Calculated properties

Within r²SCAN0, Ga2AlAs3 [P-4m2] (+1.5% biaxial strain in the (110) plane) is found to have a calculated VBM–CBM gap of 2.39 eV. Within PBEsol, HfZrN [Pm, No. 6] (biaxially strained by +1.5% in the (001) plane, cell otherwise fixed) is found to have a calculated VBM–CBM gap of 0.00 eV. Within HSE06@PBE, Ge3Si3N8 [Pm] is found to have a calculated VBM–CBM gap of 4.85 eV. In experiments on Sb2Se3 (Pnma), the band gap is 1.2 eV (300 K). rhombohedral Sb<sub>2</sub>Se<sub>3</sub> [R-3m, No. 166] was studied in r²SCAN+D4, where its calculated VBM–CBM gap equals 0.20 eV. Within HSE03, Ga2Se2Te [R-3m] (on the lattice of Sb2Se2Te) is found to have a calculated VBM–CBM gap of 0.00 eV. Within GW (G₀W₀@PBE), HfSnS2Se2 [P3m1] (+3% biaxial strain in the (0001) plane) is found to have a calculated VBM–CBM gap of 1.19 eV. Within LDA, HfZrNbS6 [P3m1] (+3.6% shear strain between [1-100] and [11-20]) is found to have a calculated VBM–CBM gap of 0.00 eV. Within PBE0@PBE, SnCdS<sub>2</sub> [P-6m2, No. 187] (in the unit cell of SnHgS<sub>2</sub>) is found to have a calculated VBM–CBM gap of 1.49 eV. Within PBEsol, CaCrCl<sub>5</sub> [C2/c, No. 15] (ferromagnetic (001) planes stacked antiferromagnetically) is found to have a calculated VBM–CBM gap of 0.94 eV. Experiment gives unstrained NbC (Fm-3m) a band gap of 0 eV (a metal, no gap). rock-salt NbC (biaxial ε<sub>∥</sub> = -1.5%, (111) plane) was studied in PBE, where its calculated VBM–CBM gap equals 0.00 eV. Pb<sub>6</sub>SnS<sub>7</sub> [R-3m, No. 166] was studied in HSE06, where its calculated VBM–CBM gap equals 0.78 eV. In the lab, unstrained RuAl2 (Fddd) shows a band gap of 0.3 eV (polycrystal, 95% dense, Arrhenius fit of resistivity above 500 K). RuAl2 [I4/mmm] (-1.5% uniaxial strain along [100]) was studied in r2SCAN, where its calculated VBM–CBM gap equals 0.00 eV. Sr<sub>2</sub>HfSnO<sub>6</sub> [P4/mmm, No. 123] (under 16 GPa) was studied in HSE06@PBE, where its calculated VBM–CBM gap equals 5.24 eV. When PbHfO3 (perovskite, Pbam) is measured, the band gap is 3.4 eV (optical measurement). PbHfO<sub>3</sub> [R3m, No. 160] was studied in HSE06, where its calculated VBM–CBM gap equals 4.11 eV. Sc<sub>2</sub>Ge<sub>2</sub>Se<sub>5</sub> [P-3m1, No. 164] was studied in vdW-DF-C09, where its calculated VBM–CBM gap equals 0.89 eV. Within PBE, Ti<sub>3</sub>CN<sub>2</sub> [P-3m1, No. 164] (biaxially strained by +1.5% in the (11-20) plane, cell otherwise fixed) is found to have a calculated VBM–CBM gap of 0.00 eV. NiCuZn<sub>2</sub> [Pmmm, No. 47] was studied in vdW-DF-cx, where its calculated VBM–CBM gap equals 0.00 eV. In the lab, unstrained BiCuSeO (tetragonal ZrCuSiAs type, P4/nmm) shows a band gap of 0.8 eV (powder, 300 K, UV-Vis diffuse reflectance). BiCuSeO [P4/nmm, No. 129] (biaxial ε<sub>∥</sub> = -1%, (110) plane) was studied in r2SCAN, where its calculated VBM–CBM gap equals 0.65 eV. TiTa [Pm-3m, No. 221] was studied in SCAN, where its calculated VBM–CBM gap equals 0.00 eV. barium monoferrite (BaFe<sub>2</sub>S<sub>4</sub>) (+2% strain applied along the [100] axis) was studied in r2SCAN, where its calculated VBM–CBM gap equals 1.22 eV. Within PW91, Pb<sub>2</sub>YBiO<sub>6</sub> [P4/mmm, No. 123] is found to have a calculated VBM–CBM gap of 0.00 eV. Within r²SCAN+rVV10, Fe<sub>2</sub>CoPt [Immm, No. 71] is found to have a calculated VBM–CBM gap of 0.00 eV. Within LDA, MgAl<sub>2</sub>CGe [P3m1, No. 156] (+2.4% strain applied along the [0001] axis) is found to have a calculated VBM–CBM gap of 0.00 eV. Measurements on MgZnO2 (alloy, P63mc) find a band gap of 4.5 eV (film). Within HSE06@PBE, MgZnO<sub>2</sub> [P4/mmm, No. 123] (-1.5% strain applied along the [100] axis) is found to have a calculated VBM–CBM gap of 3.57 eV. As measured, unstrained SbAs (R3m) has a band gap of 0 eV (metallic, no gap). Within r²SCAN+D3(BJ), SbAs [R3m, No. 160] (strained +1.5% in shear between [11-20] and [0001]) is found to have a calculated VBM–CBM gap of 0.00 eV. SiS<sub>2</sub> [P2<sub>1</sub>/c, No. 14] (biaxial ε<sub>∥</sub> = +1.5%, (100) plane) was studied in revPBE+D3(BJ), where its calculated VBM–CBM gap equals 2.66 eV. Within HSE06@PBE, Tl2SiF6 [Fm-3m] (-3% biaxial strain in the (111) plane, other dimensions held) is found to have a calculated VBM–CBM gap of 5.89 eV. Within r2SCAN, alpha-B<sub>6</sub>O (-3% strain applied along the [0001] axis) is found to have a calculated VBM–CBM gap of 2.16 eV. Ge<sub>2</sub>N<sub>2</sub>O [Cmc2<sub>1</sub>, No. 36] was studied in HSE06, where its calculated VBM–CBM gap equals 4.38 eV. Within HSE06@PBE, MgZn<sub>5</sub>S<sub>6</sub> [Cm, No. 8] is found to have a calculated VBM–CBM gap of 3.32 eV. PtCu<sub>5</sub> [Cmmm, No. 65] (+2% strain applied along the [001] axis) was studied in PBEsol, where its calculated VBM–CBM gap equals 0.00 eV. In<sub>6</sub>GaSbAs<sub>6</sub> [R3m, No. 160] (under 1 GPa) was studied in PBE0, where its calculated VBM–CBM gap equals 0.71 eV.